Computed values

rock-salt ZnO in Fm-3m | PBEsol (remark: doubtful) | bulk elastic modulus: 187 GPa; vs experiment: bulk modulus = 202.5 GPa (powder, 300 K, high-pressure X-ray diffraction)